TlAlO$_2$ (thallium aluminum oxide) [Fd$\bar{3}$m, #227]
functional: HSE
calculated lowest direct band-gap energy E$_{dir}$: 3.724 eV

InGaZnO4 [R3m], +1.6% uniaxial strain along [11-20]
functional: GGA-PBE
calculated lowest direct band-gap energy E$_{dir}$: 1.048 eV
experimental value: unstrained InGaZnO4 (R-3m): band gap = 3.27 eV (powder, optical gap)

SnCO$_4$ [I$\bar{4}$, #82], (001) biaxial strain, ε = +2.4%
functional: LDA
calculated lowest direct band-gap energy E$_{dir}$: 3.041 eV

GeSi$_2$O$_6$ [C222, #21], under uniaxial strain of -1.5% in the [001] direction
functional: HSE06@PBE
calculated lowest direct band-gap energy E$_{dir}$: 6.813 eV

ZrSi$_5$N$_8$ [R$\bar{3}$m, #166]
functional: GFN1-xTB (tight binding)
calculated lowest direct band-gap energy E$_{dir}$: 1.289 eV

willemite-II Si$_3$N$_4$, +2.4% [111] uniaxial strain, lateral dimensions fixed
functional: HSE06@PBE
calculated lowest direct band-gap energy E$_{dir}$: 5.453 eV
experimental value: unstrained Si3N4 (Fd-3m): band gap = 4.85 eV (powder, soft X-ray emission and absorption)

PbCaSn$_2$O$_6$ (lead calcium tin oxide) [P4/mmm, #123]
functional: PBE0@PBE
calculated lowest direct band-gap energy E$_{dir}$: 5.214 eV

K$_2$TeI$_6$ [Fm$\bar{3}$m, #225]
functional: vdW-DF
calculated lowest direct band-gap energy E$_{dir}$: 1.566 eV

GeC7 [P-43m], -0.5% biaxial strain in the (001) plane
functional: r²SCAN
calculated lowest direct band-gap energy E$_{dir}$: 2.690 eV

Zn$_2$GeTe$_3$ [P3m1, #156]
functional: r2SCAN+rVV10
calculated lowest direct band-gap energy E$_{dir}$: 1.298 eV

cristobalite-type GeO$_2$ [P4$_1$2$_1$2, #92]
functional: LAK
calculated lowest direct band-gap energy E$_{dir}$: 4.232 eV
experimental value: GeO2 (rutile, P42/mnm): band gap = 4.68 eV

WMoTe4, sheet
functional: HSE
calculated lowest direct band-gap energy E$_{dir}$: 1.538 eV